First-principles data

[rev-vdW-DF2] SnSb2Te4 (R-3m), +1.6% biaxial strain in the (0001) plane (remark: doubtful: the gap is so narrow that the bands may be crossed or inverted): theoretical lowest direct bandgap = 0.031 eV
[GGA-PBEsol] tetragonal Pb₂SnTiO₆ (P4mm, #99): ρ = 8.534 g cm⁻³, mean NN distance = 2.049 Å, lattice parameter a = 5.619 Å, unit-cell edge length c = 4.172 Å, avg. NN distance at the Sn site (6 neighbors) = 2.066 Å
[GGA-PBEsol] In3Al4P3As4 (R3m), +1.6% uniaxial strain along [0001], other dimensions held: strain-induced change in total energy = 2.519 meV atom⁻¹, uniaxial normal stress (compression negative) = 2.094 GPa
[PBE+D3(BJ)] monoclinic WMo₃S₅Se₃ (Pm, #6), +3% strain along the [010] axis, no transverse cell relaxation: theoretical lowest direct bandgap = 1.343 eV
[HSE06@PBE] Mg2SnGeO6 (R3): theoretical lowest direct bandgap = 5.269 eV
[HSE06@PBE] tetragonal stannous fluoride: theoretical energy gap = 4.1 eV
[HSE] In₅GaTe₄Se₂, sheet, both in-plane lattice constants changed by +3%: theoretical lowest direct bandgap = 1.874 eV
[PBE+SOC] beta-MnNi: magnetic moment = 2.2 μ_B/atom
[DFT-LDA] cubic Ge₅C₃ (P-43m, #215): bulk modulus K = 143 GPa
[GGA-PBE] orthorhombic CsGeI₂Br (Pmmm, #47), under biaxial strain of +1% in the (001) plane: lowest optical phonon frequency at Γ (imaginary shown as negative) = -123.0 cm-1
[TPSS] Li2TaNbSe6 (R3): directional harmonic mean hole mass ⟨1/mh*⟩⁻¹ = 0.461 m_0
[HSE06@PBE] trigonal indium phosphate (InPO₄) (P3₁21, #152), strained +4.5% in shear between [1-100] and [11-20]: theoretical energy gap = 5.0 eV [experimental value: unstrained InPO4 (orthorhombic, Cmcm): band gap 4.5 eV]
[GW (G0W0 from PBE)] tetragonal Li₂TaNbO₆ (I4mm, #107): theoretical energy gap = 3.6 eV
[DFT-LDA] monoclinic Ga₇AlN₈ (Cm, #8), -1% [010] uniaxial strain: me* = 0.18 m_0
[GW (G0W0 from PBE)] trigonal MgCdHgS₃ (P3m1, #156): theoretical lowest direct bandgap = 1.337 eV
[GGA-PBEsol] cubic Li₂AuSb (F-43m, #216): formation enthalpy = -0.6 eV atom⁻¹
[GGA-PBEsol] NbW3Si4 (Pmm2): density of states within about 0.2 eV of the Fermi energy = 0.413 states/eV per atom
[GGA-PBE] orthorhombic nickel monosilicide (NiSi) (Pmmn, #59), under biaxial strain of +1.2% in the (001) plane: atomic volume = 12 Å³ per atom [experimental value: unstrained NiSi (Pnma): volume 12.09 Å³/atom (diffraction)]
[DFT-LDA] hexagonal BiVS₄ (P-6m2, #187), +2.4% strain along the [1-100] axis, no transverse cell relaxation: density of states within about 0.2 eV of the Fermi energy = 0.788 states/eV per atom, near-EF spin polarization = -27.47 %, largest single-site spin moment (m_max) = 0.743 μ_B
[GGA-PBE] monoclinic TiHf₂TaO₈ (P2, #3): theoretical energy gap = 0.0 eV
[GGA-PBEsol] MgAg2Au (Fm-3m): density of states within about 0.2 eV of the Fermi energy = 0.290 states/eV per atom, average band velocity magnitude at EF = 12.54 10⁵ m/s
[DFT-LDA] hexagonal Zr₂Nb₃N₅ (P-6m2, #187): formation enthalpy = -1.6 eV atom⁻¹
[CHGNet 0.3.0+D3(BJ) (machine-learned potential)] matlockite-type SrFBr (P4/nmm), -3% uniaxial strain along [110]: atomic volume = 22 Å³ per atom
[AM05] tetragonal Pb₂HfSnO₆ (I4mm, #107), P = 4 GPa: atomic volume = 14 Å³ per atom
[GGA-PBE] tetragonal cadmium fluoride (CdF₂) (P4₂/mnm, #136): theoretical energy gap = 2.8 eV [experimental value: CdF2 (Fm-3m): band gap 8.0 eV (approximate)]
[rev-vdW-DF2] beta-tin monoselenide, under biaxial strain of +2% in the (010) plane: strain-induced change in total energy = 7.651 meV atom⁻¹, average in-plane stress (σxx + σyy)/2 (tensile > 0) = 2.218 GPa
[GGA-PBEsol] Ti2TaVSe8 (Cmm2) (remark: doubtful): largest single-site spin moment (m_max) = 1.182 μ_B
[RPBE] AgSbTeSe (R3m), on the lattice of AuSbTeSe (remark: doubtful): density of states within about 0.2 eV of the Fermi energy = 0.122 states/eV per atom
[GGA-PBEsol] cubic Pt₂MnGa (Fm-3m, #225): atomic volume = 14 Å³ per atom
[revTPSS] cubic Rb₂TaNbO₆ (Fm-3m, #225): formation enthalpy = -2.5 eV atom⁻¹
[GGA-PBEsol] tetragonal SrTi₂SnO₆ (P4/mmm, #123): atomic volume = 12 Å³ per atom
[GGA-PBE] orthorhombic barium orthogermanate (Ba₂GeO₄) (Pnma, #62), using the Ba₂SiO₄ cell parameters: theoretical energy gap = 4.5 eV